How well do first-principles methods describe Tutton salt Tl2Cu(SO4)2·6H2O?

Volume
- calculated, DFT (r2SCAN): 10.91 Å³/atom
- calculated, r²SCAN+U: 10.9 Å³/atom
- expt.: 11.10 Å³/atom (diffraction)